Computed values

According to r2SCAN meta-GGA, Ti₂Ta₂NbWCo₂ [P4̄m2] (superlattice, 2/2 stacking) has an energy of formation of -0.05 eV/atom. At the HSE06 hybrid DFT level, TaV₂ Laves phase [Fd3̄m] shows a bulk modulus of 220 GPa. Experimentally, it has a bulk modulus of 194 GPa (resonant ultrasound spectroscopy).